First-principles data

NaMg₂AlTe₄ (I-42m, tetragonal), at 1.5 GPa; DFT-PBEsol; volume 31.5 Å³/atom
ordered Hg₀.₁₂₅Zn₀.₈₇₅S₀.₅Se₀.₅ (P3m1, trigonal); PET-OMat-S (machine-learned potential); volume 22.7 Å³/atom
ordered In₀.₂₅Ga₀.₇₅P₀.₂₅Sb₀.₅As₀.₂₅ (Pmm2, orthorhombic); MS1; volume 26.7 Å³/atom
Pt₃CdAg (P2/m, monoclinic); PET-MAD-S 1.6 (machine-learned potential); volume 16.3 Å³/atom
Si₂CGe (Fmm2, orthorhombic), under uniaxial strain of -0.8% in the [001] direction; MACE-MPA-0 (machine-learned potential); volume 16.2 Å³/atom
ZrRhAs (F-43m); DFT-r2SCAN; volume 18.7 Å³/atom
ordered PbGe₀.₅Sn₀.₅ (Pmm2, orthorhombic); DFT-r2SCAN; volume 35.3 Å³/atom
PbNb₂O₆ (C2/m, monoclinic), ε_biax = +1.5% in the (001) plane; DFT-PBEsol; volume 14.9 Å³/atom; vs lab value: unstrained PbNb2O6 (R3m): volume 13.62 Å³/atom (diffraction)
TiRuAl₂ (F-43m, cubic), at 12 GPa; DFT-HSE06; volume 13.3 Å³/atom
Y2Ag2Sn (P2/m); r²SCAN+D3(BJ)-ATM; volume 23.4 Å³/atom
RaSrSTe (R3m, rhombohedral), under uniaxial strain of +1% in the [0001] direction; DFT-r2SCAN; volume 37.0 Å³/atom
β-BeO, ε_biax = -1% in the (110) plane; r²SCAN+rVV10; volume 7.0 Å³/atom; vs lab value: unstrained BeO (P42/mnm): volume 6.97 Å³/atom (diffraction)
zinc-blende BeSe (F-43m), +1.2% biaxial strain in the (111) plane; GFN1-xTB (tight binding); volume 17.4 Å³/atom
Sn4PbSeTe4 (Cm); DFT-r2SCAN; volume 32.4 Å³/atom
AuBi3O6 (P2/m); r²SCAN-L; volume 15.6 Å³/atom
InAl2PAs2 (I-4m2); PET-MAD-S 1.6 (machine-learned potential); volume 23.8 Å³/atom
NaCuC₂ (P4/mmm, tetragonal), ε_biax = -2% in the (110) plane; vdW-DF-cx; volume 16.6 Å³/atom
Al6P5As (C222), +0.8% uniaxial strain along [010]; GFN1-xTB (tight binding); volume 21.5 Å³/atom
RbNaCdO₂ (C2/m, monoclinic); MACE-MPA-0 (machine-learned potential); volume 19.0 Å³/atom
SrPt2Cd3 (P6/mmm); DFT-PBEsol; volume 21.4 Å³/atom
Ba₄PbO₅ (I4, tetragonal); DFT-PBEsol; volume 20.1 Å³/atom
RbKNaSb (P63mc); MS-PBEl (remark: doubtful: the cell isn't fully relaxed); volume 41.9 Å³/atom
BaZn (Cmcm); DFT-PBEsol; volume 32.9 Å³/atom
ordered AlSb₀.₆As₀.₄ (Cm, monoclinic), ε_biax = +0.75% in the (001) plane; SevenNet-0 (machine-learned potential); volume 27.4 Å³/atom
MoSiC₂ (P3m1, trigonal); MS1; volume 11.5 Å³/atom
GeSiN2O (Cm), +1.5% biaxial strain in the (001) plane; PET-MAD-S 1.6 (machine-learned potential); volume 13.1 Å³/atom
CuO (P4₂/mmc, tetragonal), under uniaxial strain of -1.6% in the [100] direction; TM; volume 10.8 Å³/atom; vs lab value: unstrained CuO (C2/c): volume 10.13 Å³/atom (diffraction)
tetragonal PbTiO₃ (P4mm, tetragonal), under uniaxial strain of -2.4% in the [100] direction; MS-B86bl; volume 14.0 Å³/atom; vs lab value: unstrained PbTiO3 (P4mm): volume 12.63 Å³/atom (diffraction)
YWN₃ (Ama2, orthorhombic); DFT-PBEsol; volume 14.6 Å³/atom
PdAlTe₄ (C2/m, monoclinic), ε_biax = -2.4% in the (001) plane; DFT-PBEsol; volume 24.6 Å³/atom
Cs₂AuI (P4/mmm, tetragonal); SevenNet-l3i5 (machine-learned potential); volume 46.3 Å³/atom
HgZn₂SeTe₂ (Imm2, orthorhombic); HISS; volume 28.5 Å³/atom